Calculations on 2H-MoTe$_2$ (P6$_3$/mmc) (under uniaxial strain of +2% in the [11$\bar{2}$0] direction) with rev-vdW-DF2 yield an atomic volume of 25.6 Å³/atom. When unstrained MoTe2 (P63/mmc) is measured, the volume is 24.96 Å³/atom (diffraction). With PBE+D3(BJ), we obtain for SiC7 (P-6m2) an atomic volume of 10.3 Å³/atom. With PET-MAD-S 1.6 (machine-learned potential), we obtain for Sr$_4$CuCoN$_4$ (C2/m) ((001) biaxial strain, ε = +1%) an atomic volume of 18.6 Å³/atom. Calculations on La2ZnTiO6 (P4/mmm) with PET-OMat-S (machine-learned potential) yield an atomic volume of 12.5 Å³/atom. Experimentally, La2ZnTiO6 (P21/c) has a volume of 12.33 Å³/atom (diffraction). Calculations on GaAlSb$_2$ (R3m) (under uniaxial strain of -0.75% in the [0001] direction) with PBEsol yield an atomic volume of 28.8 Å³/atom. Calculations on SiGe (I$\bar{4}$m2) with PBE yield an atomic volume of 17.5 Å³/atom. Calculations on Sn$_2$GeSi$_3$N$_8$ (Pm) with PET-OMat-S (machine-learned potential) yield an atomic volume of 12.8 Å³/atom. With PBEsol, we obtain for zinc-blende GaSb an atomic volume of 29.4 Å³/atom. Calculations on WC-type TaN (under uniaxial strain of +1.2% in the [0001] direction) with PBE yield an atomic volume of 11.0 Å³/atom. Experiment gives unstrained TaN (P-6m2) a volume of 10.78 Å³/atom (diffraction). Calculations on rosiaite-type PbSb$_2$O$_6$ (pressurized to 4.5 GPa) with revPBE yield an atomic volume of 14.7 Å³/atom. Measurements on PbSb2O6 (P-31m) at ambient pressure find a volume of 14.54 Å³/atom (diffraction). With MACE-MPA-0 (machine-learned potential), we obtain for InN (P$\bar{6}$m2) an atomic volume of 13.2 Å³/atom. As measured, InN (P63mc) has a volume of 15.39 Å³/atom (diffraction). With MACE-MPA-0 (machine-learned potential), we obtain for ZrSiO$_4$ (F$\bar{4}$3m) an atomic volume of 24.1 Å³/atom. Measurements on ZrSiO4 (I41/amd) find a volume of 10.99 Å³/atom (diffraction). With PBEsol, we obtain for TiO$_2$ (P6$_3$/mmc) an atomic volume of 24.2 Å³/atom. In experiments on TiO2 (P42/mnm), the volume is 10.41 Å³/atom (diffraction). Calculations on Ni$_2$GeSi (P4/mmm) with MACE-MPA-0 (machine-learned potential) yield an atomic volume of 12.8 Å³/atom. Calculations on ScNbN$_2$Cl$_2$ (P$\bar{6}$m2) with PBEsol yield an atomic volume of 16.7 Å³/atom. Calculations on CdHgSeTe (Pmm2) with PW91 yield an atomic volume of 33.1 Å³/atom.